How well do first-principles methods describe C21H21OP (R3)?

Volume
- calculated, r2SCAN+rVV10: 9.41 Å³/atom
- experiment: 9.99 Å³/atom (293 K, diffraction)